Calculated properties

Crystal  Space group  Case  experiment  Theory  Result
La2NiO4  Fmmm  -  La2NiO4 (Cmce): band gap = 4.0 eV (charge-transfer gap from optical and X-ray absorption spectra)  revPBE  computed band gap 0.00 eV
Mn2NiPd3Ge3  Amm2  -  -  WC  net spin moment 0.75 μ_B/atom
rhombohedral Al4PAs3  R3m  O incorporated on the P sublattice, on 1 of 4 sublattice sites  -  PBEsol  substitution energy -1.40 eV
In4GaSb5  Cm  (010) surface, 9.3 Å film  -  PET-MAD-S 1.6 (machine-learned potential)  surface energy 0.47 J/m2